Within HSE06, CdO (cadmium(II) oxide) in P6$_{3}$/mmc, no. 194 is found to have a total magnetic moment per atom of 0.0 Bohr magnetons per atom.

Within r²SCAN+rVV10, BiPd in P6$_{3}$/mmc, no. 194 is found to have a mean atomic volume of 22 Å^3/atom. Measurements on it find a volume of 22.04 Å³/atom (diffraction).

VO$_{2}$F (vanadium dioxide fluoride) in Pnma, no. 62 was studied in r²SCAN+rVV10, where its mean atomic volume equals 12 Å^3/atom.

AlInHgTe$_{4}$ in I$\bar{4}$, no. 82 was studied in r2SCAN, where its r2SCAN electronic dielectric constant equals 8.83.

Within r²SCAN+rVV10, SnTh$_{2}$Te in Fm$\bar{3}$m, no. 225 is found to have a formation enthalpy of -0.9 eV atom⁻¹.

LiAl(SeO3)2 in P3 was studied in r2SCAN, where its density equals 3.83 g/cc, its decomposition energy ΔE$_{d}$ (compound minus competing phases) equals 54 meV/atom and its E$_{coh}$ per atom equals 4.40 eV atom⁻¹.

2H-copper scandium oxide was studied in HSE06, where its formation enthalpy equals -2.5 eV atom⁻¹.

Within r²SCAN, quasi-harmonic to first order, NiSi$_{2}$P$_{3}$ in Imm2, no. 44 is found to have an α$_{V}$/3 at 300 K (r2SCAN) of 4.2 ×10⁻⁶ K⁻¹, a r2SCAN average linear TEC in the range 300–1000 K of 5.5 ×10⁻⁶ K⁻¹, a r2SCAN-calculated mean Grüneisen constant at 300 K of 0.72 and a constant-volume thermal pressure coefficient at 300 K from the r2SCAN functional of 1.43 MPa/K.

KAlGe in P4/nmm was studied in r2SCAN, where its ρ$_{ph}$(300 K) along the most conductive axis equals 70.74 micro-ohm cm, its maximum-to-minimum directional resistivity ratio equals 203.97, its ρ$_{ph}$(77 K) from Ziman's formula with r2SCAN equals 18.89 micro-ohm cm, its r2SCAN relative temperature coefficient of the electron-phonon resistivity, d(ln ρ)/dT, at 300 K equals 0.36 % per K, its electron transport lifetime τ$_{tr}$ at 300 K (Drude model, r2SCAN) equals 11.7 fs and its plasma energy ħω_p (r2SCAN) equals 1.99 eV.

Tl4Ta2Se11 in P-1 was studied in r²SCAN+rVV10, where its density equals 7.11 g/cc, its decomposition energy ΔE$_{d}$ (compound minus competing phases) equals -18 meV/atom and its E$_{coh}$ per atom equals 3.84 eV atom⁻¹.

Within PBEsol, NiV$_{5}$Ge$_{2}$ in I4/mcm, no. 140 is found to have a mean atomic volume of 13 Å^3/atom.

Pd$_{3}$P$_{2}$S$_{8}$ (palladium thiophosphate) in P$\bar{3}$m1, no. 164 was studied in r²SCAN+rVV10, where its density equals 3.57 g/cc, its decomposition energy ΔE$_{d}$ (compound minus competing phases) equals -43 meV/atom and its E$_{coh}$ per atom equals 3.84 eV atom⁻¹.

Within r²SCAN+rVV10, YSiTe$_{3}$ in R$\bar{3}$, no. 148 is found to have a density of 5.01 g/cc and an E$_{coh}$ per atom of 4.24 eV atom⁻¹.

PbAgYb in P$\bar{6}$m2, no. 187 was studied in r2SCAN, where its formation enthalpy equals -0.5 eV atom⁻¹.

Within HSE06, TiCaN$_{2}$ in Pmmn, no. 59 is found to have a total magnetic moment per atom of 0.0 Bohr magnetons per atom.

Within r²SCAN+rVV10, thortveitite-type magnesium diphosphate is found to have a total magnetic moment per atom of 0.0 Bohr magnetons per atom.